Calculated properties

With HSEsol, we obtain for ordered CdSn₀.₅Ge₀.₅P₂ (P1, No. 1) (remark: doubtful: it includes the strain energy of another functional's geometry) an energy per atom referenced to the I4̄ atomic arrangement of 59.51 meV/atom.

With SevenNet-0 (machine-learned potential), we obtain for CrFeIr₂ (Pmmm, No. 47) (remark: doubtful: it relaxed to a cell whose proportions differ from the given one's by over 8%) a ΔHf of -0.2 eV atom⁻¹.

Calculations on BaZrF₆ (Fm3̄m, No. 225) (-2.25% biaxial strain in the (110) plane) with DFT-r2SCAN yield a strong-absorption onset (α = 10 μm⁻¹) of 8.115 eV, an optical reflectance for 589 nm light of 2.651 %, a refractive index at 589 nm of 1.389, a k at 589 nm of 0.000, a refractive index at 193 nm of 1.528 and a k at 193 nm of 0.000.

With DFT-HSE06, we obtain for CdZn₂STe₂ (C222, No. 21) (-2% biaxial strain in the (001) plane) a calculated electronic band gap of 0.6 eV.

With SevenNet-0 (machine-learned potential), we obtain for Nb₅Ga₃C (P6₃/mcm, No. 193) a K0 of 184 GPa.

Calculations on Ba₄SbTe₂F (I4/mmm, No. 139) with DFT-PBEsol yield a ΔHf of -1.8 eV atom⁻¹.

With DFT-HSE06, we obtain for Ag₃AuZn₂O₈ (P1̄, No. 2) (on the lattice of Ag3AuCd2O8) an avg. NN distance rNN of 2.028 Å and a mean Zn-site bond distance (CN = 8) of 2.463 Å.

Calculations on RbMoTeO6 (P-31m) with DFT-PBEsol yield a net spin moment of 0.0 μB/atom.

Calculations on C₂₀H₁₈ (C2, No. 5) (+2.4% biaxial strain in the (001) plane) with HSE06+D3 yield a length of lattice vector a of 12.25 Å, a b-axis length of 4.677 Å, a c of 13.01 Å, a ρ_calc of 1.240 g/cm³, an avg. NN distance rNN of 1.116 Å and a smallest first-neighbour distance of carbon of 1.083 Å. In the lab, C20H18 (C2) shows a = 12.057, b = 4.742, c = 13.08 Å (single crystal, 130 K, single-crystal X-ray diffraction, on the paper's own axes).

With DFT-HSE06, we obtain for ordered Sn₁.₅Si₁.₅Pb (P3m1, No. 156) (remark: doubtful: it includes the strain energy of another functional's geometry) a ΔHf of 0.3 eV atom⁻¹.

Calculations on β-Zn₂V₂O₇ (-1.5% biaxial strain in the (001) plane) with DFT-HSE06 (remark: doubtful) yield an effective mass of electrons of 1.29 m_0.

With DFT-HSE06, we obtain for BAl₃SbAs₃ (P3m1, No. 156) a mean density of states in a window of roughly ±0.2 eV centred on EF of 0.032 states/eV per atom.

With DFT-PBEsol, we obtain for BaZnAlGa₂ (Imm2, No. 44) a mean atomic volume of 21 Å^3/atom.

Calculations on Hf₃Co₂Pd₂Si₅ (Pmm2, No. 25) with MACE-MPA-0 (machine-learned potential) yield a VRH shear modulus G of 53.07 GPa, a Young's modulus (Voigt–Reuss–Hill average) of 143.3 GPa, a VRH Poisson's ratio of 0.350, a longitudinal acoustic velocity (polycrystalline average) of 5.234 km s⁻¹, a polycrystalline transverse sound velocity of 2.515 km s⁻¹ and a θD from the mean sound velocity of 330.0 K.

With DFT-PBEsol, we obtain for Ir₂TiCuAl₂ (P4mm, No. 99) a mean atomic volume of 14 Å^3/atom.

Calculations on PtNiAl₂ (P4/mmm, No. 123) with DFT-r2SCAN yield a K0 of 189 GPa.